DFT results

Q: What does HSE06 give for Li6WN4 [P42/nmc, no. 137]?
A: The computed band gap is 4.28 eV.

Task: estimate the r2SCAN+rVV10, without spin-orbit coupling, over all directions result for Zn2TiO4 [R-3, no. 148].
Answer: mean electron mass 0.69 electron masses

Task: estimate the HSE06+D3 result for CsSrSb [Pnma].
Answer: computed band gap 2.20 eV

Task: estimate the r2SCAN result for FePd3 [P4/mmm] (remark: the magnetic order is undecided).
Answer: net moment 0.00 μB per atom
Experimentally, FePd3 (Pm-3m) has a saturation moment per atom of 1.09 μB (experimental moment per formula unit).

Q: What does r2SCAN give for Cu2BeSiTe4 [I-4, no. 82]?
A: The electronic permittivity by r2SCAN is 10.47.

Task: estimate the r2SCAN result for a Bi3GaO6(110) slab [Cmc21, no. 36].
Answer: surface energy 0.37 J/m²

Task: estimate the r2SCAN result for the (10-10) surface of SrCoAl4 [P6/mmm] (no spin).
Answer: work function 2.76 eV

Q: What does r2SCAN+rVV10 give for a Cs2AuH2(001) slab [P21/m, no. 11]?
A: The surface energy is 0.23 J/m².

Q: What does r2SCAN give for the (010) surface of Hf4TlGaPbN2 [Pmn21]?
A: The surface energy is 0.36 J/m².

Q: What does HSE06, as a correction to r2SCAN+rVV10 give for a Ba2Sr2Cu2MgScO5TeSeF(001) slab [P4/nmm, no. 129]?
A: The ionisation energy by HSE06 is 1.78 eV and the electron affinity by HSE06 at the most stable face is -0.89 eV.

Q: What does PBEsol give for MnAuTe4 [P2/m, no. 10]?
A: The volume is 25.5 Å³ per atom.

Task: estimate the r2SCAN result for Li2Sr2Mg2SiTeSe2 [P-3m1, no. 164].
Answer: bulk modulus 43 GPa

Task: estimate the r2SCAN+U result for Li2NiO3 [C2/c, no. 15].
Answer: energy of formation -1.51 eV per atom

Task: estimate the r2SCAN result for Nb2PbB3 [Cmmm, no. 65].
Answer: density 8.38 g/cm³, energy above competing phases 121 meV/atom, cohesive energy 6.27 eV/atom and states at Fermi level 0.29 per eV per atom

Task: estimate the r2SCAN+U+rVV10 result for VO[BO2F(OH)] [P212121].
Answer: computed least direct gap 3.23 eV

Task: estimate the HSEsol result for Mg3Be8SnTe12 [P1].
Answer: energy of formation -0.52 eV per atom